Calculated properties

compound & space group & case & theory & remark & result & expt. \\
\hline
tetragonal SnAu$_2$Sb & P4/mmm & - & DFT-r2SCAN & - & mass density 11.38 g/cc; average distance from each atom to its closest neighbor 2.846 angstrom & - \\
tetragonal SnK$_2$Cl$_4$I$_2$ & I4/mmm & - & DFT-r2SCAN & - & mass density 3.271 g/cc; average distance from each atom to its closest neighbor 2.821 angstrom; cell parameter a 7.420 angstrom; c lattice constant 10.93 angstrom; average of the 12 shortest interatomic distances from the K site 3.765 angstrom & - \\
Cd2Y4Au4ZnAgIn6 & Imm2 & - & DFT-r2SCAN & - & mass density 9.264 g/cc; average distance from each atom to its closest neighbor 2.897 angstrom; cell parameter a 7.580 angstrom; lattice parameter b 13.57 angstrom; c lattice constant 7.775 angstrom; average of the 11 shortest interatomic distances from the Cd site 3.184 angstrom & - \\
monoclinic LuLiF$_4$ & P2/c & - & DFT-PBEsol & - & mass density 6.310 g/cc; average distance from each atom to its closest neighbor 1.965 angstrom; cell parameter a 5.025 angstrom; lattice parameter b 5.197 angstrom; c lattice constant 5.198 angstrom; conventional unit cell angle β 90.25 deg & LuLiF4 (I41/a): density = 6.15 g/cm³ \\
cubic PbCo$_2$Mn & Fm$\bar{3}$m & uniaxial strain ∥ [001]: -1.5% & DFT-PBEsol & - & mass density 11.71 g/cc; average distance from each atom to its closest neighbor 2.597 angstrom; shortest Co–X distance (X in the first shell) 2.597 angstrom; maximum first-shell Co–neighbour separation r$_{max}$ 2.597 angstrom; mean ε$_{trans}$ 0.603 % & - \\
tetragonal AlCo$_4$Fe$_2$Ge & P4/nmm & - & DFT-r2SCAN & - & mass density 8.111 g/cc; average distance from each atom to its closest neighbor 2.448 angstrom; cell parameter a 4.012 angstrom; c lattice constant 11.37 angstrom; average of the 8 shortest interatomic distances from the Ge site 2.454 angstrom & - \\
tetragonal Hg$_3$Cr & I4/mmm & - & DFT-PBEsol & not the ground state & mass density 13.47 g/cc; average distance from each atom to its closest neighbor 3.007 angstrom; cell parameter a 4.252 angstrom; c lattice constant 8.912 angstrom; average of the 12 shortest interatomic distances from the Hg site 3.055 angstrom & - \\
tetragonal Ni$_6$TiAs & P4/mmm & - & DFT-r2SCAN & - & mass density 8.724 g/cc; average distance from each atom to its closest neighbor 2.515 angstrom; cell parameter a 3.560 angstrom; c lattice constant 7.133 angstrom; average of the 12 shortest interatomic distances from the As site 2.515 angstrom & - \\
tetragonal Pd$_4$Au & I4/mmm & - & DFT-PBEsol & - & mass density 13.76 g/cc; average distance from each atom to its closest neighbor 2.744 angstrom; cell parameter a 2.768 angstrom; c lattice constant 19.62 angstrom; average of the 12 shortest interatomic distances from the Pd site 2.762 angstrom & - \\
orthorhombic Li$_2$GeO$_3$ & Cmc2$_1$ & - & DFT-r2SCAN & - & mass density 3.537 g/cc; average distance from each atom to its closest neighbor 1.803 angstrom; cell parameter a 9.586 angstrom; lattice parameter b 5.442 angstrom; c lattice constant 4.842 angstrom; average of the 4 shortest interatomic distances from the Ge site 1.771 angstrom & density = 3.53 g/cm³ (orthorhombic), a = 9.634, b = 5.481, c = 4.843 Å (diffraction, on the paper's own axes) \\
monoclinic TiHfGe$_2$O$_8$ & C2/m & - & DFT-r2SCAN & - & mass density 6.646 g/cc; average distance from each atom to its closest neighbor 1.922 angstrom; cell parameter a 9.153 angstrom; lattice parameter b 5.948 angstrom; c lattice constant 4.587 angstrom; conventional unit cell angle β 90.94 deg & - \\
tetragonal AlBa$_4$ & I4/m & - & DFT-r2SCAN & - & mass density 3.637 g/cc; average distance from each atom to its closest neighbor 3.533 angstrom; cell parameter a 11.08 angstrom; c lattice constant 4.287 angstrom; average of the 8 shortest interatomic distances from the Al site 3.533 angstrom & - \\
cubic V$_7$CaO$_{12}$ & Im$\bar{3}$ & - & DFT-PBEsol & - & mass density 4.897 g/cc; average distance from each atom to its closest neighbor 1.987 angstrom; cell parameter a 7.363 angstrom; mean first-shell distance ⟨R⟩ for the V site 1.954 angstrom & - \\
monoclinic Ni$_4$CoFe$_3$ & C2/m & - & DFT-PBEsol & - & mass density 8.967 g/cc; average distance from each atom to its closest neighbor 2.447 angstrom; cell parameter a 7.889 angstrom; lattice parameter b 3.471 angstrom; c lattice constant 6.950 angstrom; conventional unit cell angle β 116.2 deg & - \\
Pt5Al6 & Immm & - & DFT-r2SCAN & - & mass density 11.37 g/cc; average distance from each atom to its closest neighbor 2.573 angstrom; cell parameter a 4.208 angstrom; lattice parameter b 6.260 angstrom; c lattice constant 12.61 angstrom; mean first-shell distance ⟨R⟩ for the Pt site 2.785 angstrom & - \\
hexagonal InB$_2$P$_3$ & P6$_3$/m & - & r²SCAN+rVV10 & - & mass density 3.341 g/cc; average distance from each atom to its closest neighbor 1.967 angstrom; cell parameter a 6.107 angstrom; c lattice constant 7.060 angstrom; average of the 2 shortest interatomic distances from the P site 1.881 angstrom & - \\
hexagonal RaO & P6$_3$mc & - & DFT-PBEsol & - & mass density 7.284 g/cc; average distance from each atom to its closest neighbor 2.630 angstrom; cell parameter a 4.446 angstrom; c lattice constant 6.445 angstrom; shortest distance between radium and a neighbouring atom 2.630 angstrom & - \\
monoclinic NiCo$_2$Fe & P2/m & - & DFT-PBEsol & - & mass density 9.120 g/cc; average distance from each atom to its closest neighbor 2.461 angstrom; cell parameter a 4.261 angstrom; lattice parameter b 2.464 angstrom; c lattice constant 4.273 angstrom; conventional unit cell angle β 109.4 deg & - \\
monoclinic ZnSnCu$_2$O$_4$ & P2/m & external pressure of 16 GPa & DFT-r2SCAN & - & mass density 6.889 g/cc; average distance from each atom to its closest neighbor 1.862 angstrom; average of the 6 shortest interatomic distances from the Cu site 2.603 angstrom & - \\
SnZn4Se4Te & R3m & - & r²SCAN+rVV10 & - & mass density 6.530 g/cc; average distance from each atom to its closest neighbor 2.693 angstrom; cell parameter a 3.888 angstrom; c lattice constant 48.02 angstrom; average of the 6 shortest interatomic distances from the Zn site 2.712 angstrom & - \\
monoclinic NbAlSc$_2$O$_7$ & C2/m & C2/m ordering, 0% unlike pairs & DFT-r2SCAN & - & mass density 3.658 g/cc; average distance from each atom to its closest neighbor 1.852 angstrom; cell parameter a 10.99 angstrom; lattice parameter b 8.721 angstrom; c lattice constant 6.678 angstrom; conventional unit cell angle β 114.2 deg & - \\
tetragonal CoMn$_4$V$_4$ & I4/mmm & - & DFT-r2SCAN & doubtful & mass density 6.842 g/cc; average distance from each atom to its closest neighbor 2.517 angstrom; cell parameter a 8.751 angstrom; c lattice constant 3.058 angstrom; average of the 12 shortest interatomic distances from the Mn site 2.674 angstrom & - \\
rhombohedral HfMg$_2$GeO$_6$ & R3 & R3 ordering, 23% unlike pairs & DFT-HSE06 & - & mass density 6.257 g/cc; average distance from each atom to its closest neighbor 1.930 angstrom; cell parameter a 5.168 angstrom; c lattice constant 27.24 angstrom & - \\
orthorhombic YInO$_2$ & Pmmm & - & DFT-r2SCAN & - & mass density 6.740 g/cc; average distance from each atom to its closest neighbor 2.438 angstrom; cell parameter a 2.988 angstrom; lattice parameter b 3.021 angstrom; c lattice constant 6.434 angstrom; average of the 7 shortest interatomic distances from the O site 2.456 angstrom & - \\